Simulation summary

Q: What does DFT (PBEsol) give for the (101) surface of CuAl2-type CrSb2 (space group I4/mcm) (10.6 Å film)?
A: The work function is 4.38 eV.

Task: estimate the PET-OMAD-S (machine-learned potential) result for CdIn2 (space group C2/m, no. 12) (remark: doubtful: it relaxed to a cell whose proportions differ from the given one's by over 8%).
Answer: lowest optical phonon at the zone centre (negative if imaginary) 36.34 cm⁻¹

Q: What does PBE+D3(BJ) give for Cu2AlGaS4 (space group I-4)?
A: The volume is 18.5 Å³/atom.

Task: estimate the DFT (PBE) result for a neutral Pd vacancy defect in CsKPdBr4 (space group Pmmm, no. 47) (28-atom simulation cell).
Answer: mean outward shift of the defect site's first shell of neighbours -0.074 Å and largest shift of a host atom 0.337 Å

Q: What does DFT (PBE) give for the (001) surface of CrF2 (space group P21/c) (11.8 Å film)?
A: The surface energy is 0.89 J/m2.

Task: estimate the PET-OMat-S (machine-learned potential) result for a (110)-oriented chalcopyrite-type zinc tin antimonide surface (8.9-Å-thick slab).
Answer: surface energy 0.43 J/m2

Task: estimate the DFT (PBEsol) result for a (010)-oriented SiGeO4 surface (space group Cmmm, no. 65) (15.5-Å-thick slab).
Answer: electron affinity 5.70 eV

Task: estimate the DFT (r2SCAN) result for a (100)-oriented matlockite-type SrFBr surface (8.3-Å-thick slab).
Answer: ionization potential 6.25 eV

Task: estimate the PBE0@PBE result for a (11-20)-oriented InAl2P2As surface (space group P3m1, no. 156) (10.0-Å-thick slab).
Answer: ionization potential 6.22 eV

Q: What does DFT (PBE) give for ZrHf2TiN4 (space group Cm, no. 8)?
A: The volume is 11.3 Å³/atom.

Q: What does PW91 give for O3-NaRuO2?
A: The largest spin moment on one atom is 0.727 μB.

Task: estimate the DFT (LDA) result for SrLa3Si8 (space group C222).
Answer: density 4.835 g/cm³, mean distance to the nearest neighbour 2.581 Å, lattice constant a 6.056 Å, lattice constant b 13.65 Å, lattice constant c 6.056 Å and mean distance from Sr to its 12 nearest neighbours 3.204 Å

Task: estimate the HSE06@PBE result for a (010)-oriented surface of scotlandite (lead sulfite) (10.6-Å-thick slab).
Answer: calculated smallest direct gap 4.191 eV

Q: What does optB88-vdW give for S substituting for Br in K4Br3Cl (space group Im-3m) (1 in 12) (remark: doubtful: it includes the strain energy of another functional's geometry)?
A: The substitution energy is 2.99 eV.

Q: What does DFT (PBEsol) give for the (100) surface of PtNiSi2 (space group Pmn21) (7.0 Å film)?
A: The mean distance to the nearest neighbour is 2.302 Å, the distance between the film's outermost nuclei is 5.275 Å and the shortest distance between two atoms is 2.228 Å.

Task: estimate the DFT (PBE) result for a (010)-oriented MoGeO4 surface (space group Cmmm, no. 65) (13.4-Å-thick slab) (remark: not the ground state).
Answer: work function 5.19 eV

Q: What does DFT (PBE) give for the (110) surface of Ni3Zn2Ga (space group P4/mmm) (3.9 Å film)?
A: The surface energy is 1.38 J/m2.

Q: What does DFT (LDA) give for a Si atom occupying a B lattice site (site 6 of 6) in B2NAs (space group Pm, no. 6) (with 16.7% silicon)?
A: The density of states within about 0.4 eV of the Fermi level is 0.166 states/eV per atom.

Q: What does DFT (PBE) give for a (0001)-oriented GaAlO3 surface (space group R-3, no. 148) (17.9-Å-thick slab)?
A: The surface energy is 0.90 J/m2.

Task: estimate the DFT (PBEsol) result for Cd4Zn2TeS5 (space group C2, no. 5).
Answer: electron effective mass 0.11 m_e

Task: estimate the PBE+D3(BJ) result for a two-dimensional crystal of Mo5Se7Te3 (space group Cm, no. 8) (2 layers thick).
Answer: mean distance to the nearest neighbour 2.564 Å, height between the outermost atoms 10.16 Å and mean spacing of the layers 6.572 Å

Task: estimate the DFT (LDA) result for a (110)-oriented slab of silicon disulfide (SiS2) (~10 Å thick).
Answer: ionization potential 6.55 eV

Task: estimate the DFT (PBEsol) result for a neutral native Mg interstitial in MgHgSe2 (space group P3m1, no. 156) (pure-element reservoirs, 36-atom supercell) (remark: doubtful: it includes the strain energy of another functional's geometry).
Answer: formation energy -0.65 eV

Q: What does PBEsol+D3 give for a sheet of α-MgCl2 (space group R-3m) (3 layers)?
A: The ionization potential is 8.39 eV.

Q: What does DFT (PBEsol) give for SrSnS3 (space group Pnma)?
A: The formation energy is -1.16 eV/atom.

Experiment gives Zr (α (hcp), P63/mmc) a mean surface energy of 1.9 J/m².
Q: What does MEAM (force field) give for a (10-10)-oriented α-zirconium surface (13.8-Å-thick slab)?
A: The surface energy is 2.16 J/m2.

Task: estimate the HSE06@PBE result for a (001)-oriented pyrite-type CdS2 surface (space group Pa-3, no. 205) (12.6-Å-thick slab) (remark: doubtful: the k-points may have missed a band edge, or a crossing of bands).
Answer: calculated band gap 2.25 eV

Q: What does DFT (r2SCAN) give for a (110)-oriented Pt2CdZn surface (space group P4/mmm, no. 123) (4.1-Å-thick slab)?
A: The density of states within about 0.2 eV of the Fermi level is 0.346 states/eV per atom.

Experiment gives bulk BeO (wurtzite, P63mc) a band gap of 10.6 eV.
Q: What does DFT (PBEsol) give for the (001) surface of BeO (space group P42/mnm) (12.1 Å film)?
A: The calculated smallest direct gap is 5.504 eV.

Task: estimate the DFT (PBE) result for a (110)-oriented CuSnAs2 surface (space group I-42d, no. 122) (6.2-Å-thick slab).
Answer: surface energy 0.50 J/m2

Q: What does HSE06@PBE give for a (100)-oriented GaAl2P3 surface (space group I-4m2, no. 119) (7.7-Å-thick slab)?
A: The ionization potential is 6.12 eV.

Task: estimate the PET-OMat-S+D3(BJ) (machine-learned potential) result for a neutral Se antisite on the Te site in Cd4S2SeTe (space group Pm, no. 6) (pure-element reservoirs, 32-atom supercell).
Answer: formation energy -0.54 eV